First-principles data

Calculations on half-Heusler MgAgAs with r2SCAN yield a formation energy of -0.26 eV per atom. Calculations on ScZrF7 in Amm2 with r2SCAN yield a computed least direct gap of 6.03 eV. With r2SCAN+rVV10, we obtain for PbSn2SeS2 in I4/mmm a net magnetic moment of 0.00 μB per atom. Calculations on BePdF4 in I-4 (temperature: 300) with Boltzmann equation in PBEsol yield a mean lattice thermal conductivity at 300 K by the Boltzmann equation in PBEsol of 7.11 W/(m K). With isotropic Eliashberg theory in r2SCAN, we obtain for TiCuP in Pnma a superconducting temperature by isotropic Eliashberg theory in r2SCAN of 0.0 K. With r2SCAN, we obtain for ZnInGa2Sn in I4mm a density of 6.59 g/cm³, a cohesive energy of 2.46 eV/atom and a states at Fermi level of 0.331 per eV per atom. Calculations on LaRu2IrSi2 in Cmmm with r2SCAN yield a formation energy of -0.81 eV per atom. Calculations on CaIn2Sn2 in Cmmm with r2SCAN yield a formation energy of -0.29 eV per atom. With PBE, we obtain for PbBi2O4 in R-3m (element: Bi) a field gradient Vzz at Bi of -50.59 10²¹ V/m², an asymmetry η of the gradient at Bi of 0.00, a quadrupole coupling of ²⁰⁹Bi of 516.26 MHz and a frequency of ²⁰⁹Bi's highest NQR line of 86.04 MHz. Calculations on C14 Laves phase Na2Ba with r2SCAN yield a volume of 47.1 Å³ per atom. As measured, it has a volume of 47.33 Å³/atom (diffraction). With HSE06, we obtain for PbF2 in Fm-3m (remark: without LO-TO splitting) a highest zone-center phonon frequency of 242 cm⁻¹. As measured, PbF2 (Fm-3m) has a highest zone-centre phonon of 257 cm⁻¹ (300 K, Raman scattering). Calculations on IrB (iridium monoboride) in P-6m2 with r2SCAN yield a net magnetic moment of 0.00 μB per atom. Calculations on CdZnGeS4 in I-4 with strained cells' levels (r2SCAN, without spin-orbit coupling) yield a holes' deformation potential of 1.1 eV. With r2SCAN+D4, we obtain for MoO3·H2O in C2 a volume of 10.5 Å³ per atom. With r2SCAN+U, we obtain for Li2NiO3 in C2/m a net magnetic moment of 0.00 μB per atom. Calculations on ZrNi2Pt in I4/mmm with PBEsol yield a resistivity at 300 K of 18.7 μΩ cm.